Simulation summary

Pd1 Sn2 in #58
functional: PBEsol
polycrystalline longitudinal sound velocity: 3.930 km/s
transverse wave speed c_T in a polycrystalline solid: 1.951 km/s
Debye temperature from elastic constants: 232.3 K
experiment: Pd1 Sn2 (tetragonal, I41/acd): Debye temperature 172.2 K (calorimetric, low-temperature heat capacity)

Br2 H3 I1 Se3 Th3 in #8
functional: MS0
calculated lowest direct band-gap energy E_dir: 3.078 eV